First-principles data

- orthorhombic ordered Ba0.5Sr0.5ZrO3 in Pmm2: DFT-PBEsol static dielectric constant ε_0 111
- orthorhombic Mo1 Se8 Sn3 in Pmm2: LAK (remark: doubtful: it includes the strain energy of another functional's geometry) ΔE_f -0.1 eV per atom
- cubic Cs2 Hg1 Se1 in Fm-3m: DFT-PBEsol volume 38 Å³ per atom
- FeSi-type RuGe, biaxially strained by -1.5% in the (001) plane: DFT-PBEsol (remark: doubtful: the gap is so narrow that the bands may be crossed or inverted) calculated VBM–CBM gap 0.0 eV; vs experimental value: unstrained RuGe (B20 cubic, P213): band gap = 0.15 eV (ceramic, electrical resistivity)
- Ir3Co5Si8 in Cm: DFT-PBE DOS within ~0.4 eV of E_F 0.430 states/eV per atom, spin polarisation of the electronic states near the Fermi level -3.50 %, highest spin magnetic moment among all atomic sites 0.497 Bohr magnetons
- tetragonal Fe3 Pd1 Pt1 in P4mm, in the Fe3PtNi lattice: DFT-PBE DOS within ~0.2 eV of E_F 0.825 states/eV per atom, spin polarisation of the electronic states near the Fermi level -12.03 %, highest spin magnetic moment among all atomic sites 2.800 Bohr magnetons
- hexagonal Ga3 Hf3 Mo2 in P6_3/mcm: DFT-PBE DOS within ~0.4 eV of E_F 0.501 states/eV per atom
- ScGa2Al2N5 in P-1: PET-OMat-S+D3(BJ) (machine-learned potential) bulk modulus B 220 GPa